W3MnCo4P4 (Pm) | RPBE (remark: doubtful: it includes the strain energy of another functional's geometry) | formation energy: -0.41 eV per atom
B2 HfRu | SevenNet-0 (machine-learned potential) | formation energy: -0.79 eV per atom; vs experiment: formation enthalpy = -184 kJ/mol, or -0.951 eV per atom (by calorimetry)
ordered In0.5Al1.5O3 (R3) | vdW-DF | formation energy: -2.71 eV per atom
Y2TaPO8 (Cm) | MACE-MPA-0 (machine-learned potential) | formation energy: -3.01 eV per atom